With PET-OMat-S (machine-learned potential), we obtain for NbTiCN in P3m1, No. 156 a K$_0$ of 239 GPa.
Calculations on ordered Ta$_{0.5}$Nb$_{0.5}$Al$_3$ in Cmmm, No. 65 with PBE yield a K$_0$ of 130 GPa.
Experiment gives unstrained CaTe (rock-salt, Fm-3m) a bulk modulus of 42 GPa. Calculations on rock-salt calcium telluride (ε$_{biax}$ = +2% in the (001) plane) with PBEsol yield a K$_0$ of 35 GPa.
As measured, YSe (Fm-3m) has a bulk modulus of 82 GPa (powder, high-pressure energy-dispersive XRD). With PBE, we obtain for rock-salt YSe in Fm-3m a K$_0$ of 79 GPa.
With PBEsol, we obtain for cubic vanadium carbide a K$_0$ of 329 GPa.
Experimentally, PbSe (Fm-3m) has a bulk modulus of 54 GPa (cubic, from elastic constants). Calculations on rock-salt PbSe in Fm-3m with LDA yield a K$_0$ of 59 GPa.
With PBEsol, we obtain for VTaCN in P$\bar{6}$m2, No. 187 a K$_0$ of 276 GPa.
Measurements on NaF (Fm-3m) find a bulk modulus of 48.5 GPa. With PBEsol, we obtain for rock-salt sodium fluoride a K$_0$ of 50 GPa.
With PBEsol, we obtain for antifluorite lithium telluride in Fm$\bar{3}$m, No. 225 (-1.2% [111] uniaxial strain) a K$_0$ of 28 GPa.
Measurements on unstrained LiC (Immm) find a bulk modulus of 39 GPa (powder, synchrotron XRD in a diamond anvil cell). With PBEsol, we obtain for LiC in Immm, No. 71 (ε$_{biax}$ = +1.6% in the (001) plane) a K$_0$ of 40 GPa.
With PET-OMAD-S (machine-learned potential), we obtain for W$_3$Ni in Pm$\bar{3}$m, No. 221 a K$_0$ of 229 GPa.
With PET-OMAD-S (machine-learned potential), we obtain for LiZnN in F-43m a K$_0$ of 123 GPa.
With PBEsol, we obtain for ordered In$_{0.5}$Al$_{0.5}$N in R$\bar{3}$m, No. 166 a K$_0$ of 215 GPa.
With MACE-MPA-0 (machine-learned potential), we obtain for TaRhCo$_2$ in P4/mmm, No. 123 a K$_0$ of 266 GPa.
Calculations on Mg$_2$TiSnO$_6$ in R3, No. 146 with PBEsol yield a K$_0$ of 160 GPa.
Calculations on AgCuAl in P3m1 with r2SCAN yield a K$_0$ of 116 GPa.
With PBEsol, we obtain for ordered Ta$_{0.5}$Nb$_{0.5}$N in P$\bar{6}$m2, No. 187 a K$_0$ of 350 GPa.
With PBEsol, we obtain for CuPt-ordered In$_{0.5}$Ga$_{0.5}$P in R3m, No. 160 a K$_0$ of 74 GPa.
With PET-OMAD-S (machine-learned potential), we obtain for Rb$_6$Te$_2$Se in Immm, No. 71 a K$_0$ of 13 GPa.
With PBEsol, we obtain for K$_4$HCl$_3$ in Pm$\bar{3}$m, No. 221 a K$_0$ of 18 GPa.
When ScH2 (Fm-3m) is measured, the bulk modulus is 114 GPa. Calculations on fluorite-type scandium dihydride with PBEsol yield a K$_0$ of 103 GPa.
Experiment gives BN (P63mc) a bulk modulus of 375 GPa (wurtzite). With PBEsol, we obtain for w-boron nitride in P6$_3$mc, No. 186 a K$_0$ of 387 GPa.
In experiments on InSb (F-43m), the bulk modulus is 46.5 GPa (zincblende, ultrasonic). With PBEsol, we obtain for zinc-blende InSb in F-43m a K$_0$ of 43 GPa.
When unstrained SrTe (Fm-3m) is measured, the bulk modulus is 40 GPa. With PBEsol, we obtain for rock-salt SrTe in Fm-3m (+2.4% biaxial strain in the (110) plane) a K$_0$ of 31 GPa.
In the lab, Cu (Fm-3m) shows a bulk modulus of 140 GPa (fcc). Calculations on fcc copper with PBEsol yield a K$_0$ of 168 GPa.
Calculations on Li5Mg3 in Cmmm with PET-OMAD-S (machine-learned potential) yield a K$_0$ of 22 GPa.
Calculations on antifluorite rubidium selenide with LDA yield a K$_0$ of 18 GPa.
In the lab, BaS (Fm-3m) shows a bulk modulus of 55.1 GPa (high-pressure X-ray diffraction). With PET-OMAD-S (machine-learned potential), we obtain for rock-salt barium sulfide in Fm$\bar{3}$m, No. 225 a K$_0$ of 45 GPa.
With PBEsol, we obtain for Ba$_3$PbSe$_4$ in Pm$\bar{3}$m, No. 221 a K$_0$ of 42 GPa.
Measurements on VB2 (P6/mmm) find a bulk modulus of 286 GPa. Calculations on hexagonal vanadium diboride with PET-MAD-S 1.6 (machine-learned potential) yield a K$_0$ of 242 GPa.
With PBEsol, we obtain for La2S3 in P-3m1 a K$_0$ of 62 GPa.
Experimentally, FeS2 (Pa-3) has a bulk modulus of 141.2 GPa (X-ray diffraction in diamond-anvil cells). Calculations on pyrite iron(II) disulfide with PET-OMAD-S (machine-learned potential) yield a K$_0$ of 168 GPa.